Calculated properties

- ordered Hf₀.₅Zr₀.₅Mo₂ (F4̄3m, No. 216), vanadium on the Hf site, 1/4 substitution: DFT (PBE) lattice parameter a 7.563 Å, mean dopant-site bond length (CN = 16) 3.152 Å, change in average atomic volume -1.197 %
- wurtzite boron monophosphide(112̄0), d_slab = 8.0 Å: PBE+D4 EA 4.6 eV
- NbMoSe₄ (Pmma, No. 51), 2D sheet, 1-layer: PBE+D3(BJ) formation enthalpy -0.6 eV per atom
- ordered CoGe₀.₂₅Si₀.₇₅ (R3, No. 146), Zn on the Co site (next to 6 Co, 1 Ge and 6 Si), 1/16 substitution: DFT (PBEsol) (remark: doubtful) total magnetic moment per cell 0.375 Bohr magnetons, maximum local spin moment 0.033 Bohr magnetons
- hexagonal graphite (carbon), 2D sheet, 1-layer: r²SCAN+rVV10 (remark: doubtful) E_vac − E_F 4.3 eV [measured: C (graphene monolayer, P63/mmc): work function = 4.4 eV (monolayer, UPS)]
- nickel (Ni), (111) surface slab, ~12 Å thick, outermost Ni replaced by Cu: DFT (PBE) E_vac − E_F 4.9 eV
- K₂HgO₂(100) (I4/mmm, No. 139), d_slab = 7.8 Å: HSE06@PBE ionization potential (IP) 4.1 eV
- ordered Mg₀.₄Cd₀.₂Zn₀.₄S(112̄0) (R3m, No. 160), d_slab = 7.9 Å: r²SCAN+SOC (remark: doubtful: it includes the strain energy of another functional's geometry) E_surf 0.5 J/m2
- HfSSe (P2₁/m, No. 11), 2D sheet, 3-layer stack: rev-vdW-DF2 hole effective mass (harmonic mean over directions) 0.215 m0
- InGaSe2 (C2/m), sheet, 4 layers: HSE06@PBE calculated E_g^dir 1.519 eV
- wurtzite magnesium telluride, Sb on the Te site, 1/18 substitution: DFT (PBEsol) lattice parameter a 4.548 Å, unit-cell parameter c 7.475 Å, mean dopant-site bond length (CN = 4) 2.806 Å, change in average atomic volume 0.199 %
- MgZnSn2O6 (R3), neutral Mg-on-Zn antisite, 40-atom cell: HSE06@PBE calculated largest spacing between adjacent energy levels near the Fermi level 3.644 eV, calculated gap between the highest occupied and lowest unoccupied levels 3.644 eV